DFT results

Compound	Symmetry	Functional	Remark	Modulus of elasticity in shear (isotropic) [GPa]	Young's modulus of a randomly oriented polycrystal [GPa]	Effective isotropic Poisson ratio	Elastic constant C<sub>11</sub> [GPa]	Elastic constant C<sub>12</sub> [GPa]	Elastic constant C<sub>13</sub> [GPa]	lab value
rhodium triantimonide	Im-3, No. 204	PBEsol	-	56.4	143	0.264	194	53.9	53.9	-
ScAlO3 perovskite	Pnma	optB86b-vdW	-	124	312	0.260	438	151	135	shear modulus 140 GPa (perovskite, isotropic aggregate)
Ti3SiC2	P63/mmc	LDA	-	155	373	0.201	404	101	118	shear modulus 139 GPa, Young's modulus 320 GPa, Poisson's ratio 0.2 (298 K)
α-MoSi2	I4/mmm	LDA	-	194	454	0.167	428	126	100	shear modulus 166.5 GPa (tetragonal, about 96% dense, 6.041 g/cc), Young's modulus 407 GPa (ceramic, 5% porosity), Poisson's ratio 0.167 (tetragonal, about 96% dense, 6.041 g/cc), C11 417 GPa, C12 115 GPa (C11b, single crystal, 0 K values), C13 83.8 GPa
C54 titanium disilicide	-	r²SCAN+D3	-	128	302	0.179	358	23.1	88.5	shear modulus 116.9 GPa (single crystal, Hill average of Nakamura's measured elastic constants), Young's modulus 264 GPa (293 K), Poisson's ratio 0.24
half-Heusler HfNiSn	F-43m	optB88-vdW	-	76.6	192	0.254	241	74.5	74.5	shear modulus 65.9 GPa (half-Heusler, isotropic polycrystal, printed as c44, RUS), Young's modulus 161.1 GPa (half-Heusler, polycrystal, RUS), Poisson's ratio 0.223 (half-Heusler, polycrystal, RUS)
Hf2SnC MAX phase	P63/mmc	PBE	-	85.4	212	0.242	241	60.5	99.5	Young's modulus 237 GPa
galenobismutite (Bi<sub>2</sub>PbS<sub>4</sub>)	-	RPBE	it relaxed far from the starting structure	11.2	27.9	0.250	23.8	6.2	-1.8	-
2H-MoSe2	P63/mmc	vdW-DF3-opt2	-	36.3	88.0	0.213	180	42.5	12.9	C11 191 GPa (single crystal, micro-Brillouin light scattering), C12 49 GPa (single crystal, micro-Brillouin light scattering)
zinc tungstate	P2/c, No. 13	vdW-DF3-opt2	-	53.9	145	0.342	224	108	118	-
InLi	Fd-3m, No. 227	SCAN	-	22.6	56.3	0.248	49.8	30.9	30.9	C11 55.89 GPa (single crystal, 293 K, ultrasonic), C12 41.69 GPa (single crystal, 293 K, ultrasonic)
rock-salt europium(II) selenide	Fm-3m, No. 225	PBE0	-	30.7	74.8	0.217	106	12.9	12.9	C11 116 GPa (cubic, 77 K), C12 12 GPa (cubic, 77 K)